crystal & symmetry & lab value & functional & remark & B0 [GPa] \\
\hline
VCo3Se4 & P-43m & - & PET-OMat-S (machine-learned potential) & - & 33 \\
Zn₃NbZr₄ & #123 & - & SevenNet-0 (machine-learned potential) & doubtful: it relaxed to a cell whose proportions differ from the given one's by over 8% & 98 \\
Zr₆N₆TeS₂ & #162 & - & PBEsol & - & 160 \\
In₄Rh₈CaBa₃ & #166 & - & SevenNet-l3i5 (machine-learned potential) & - & 48 \\
Ti3PdNi2 & P4/mmm & - & PET-OMat-S (machine-learned potential) & - & 140 \\
Cu₅Ag₄ & #156 & - & SevenNet-l3i5 (machine-learned potential) & - & 113 \\
K2Mg2AsBi & P4mm & - & PBEsol & - & 24 \\
Ba2SrIn2P4 & C2/m & - & MACE-MPA-0+D3(BJ) (machine-learned potential) & - & 47 \\
InCuLa & #189 & - & MACE-MPA-0 (machine-learned potential) & - & 55 \\
Nb₂Hf₂C₃ & #12 & - & PET-OMat-S (machine-learned potential) & - & 210 \\
IrNb₂HfO₈ & #65 & - & PBEsol & - & 250 \\
L12 trinickel aluminide & - & bulk modulus = 171 GPa & r2SCAN & - & 203 \\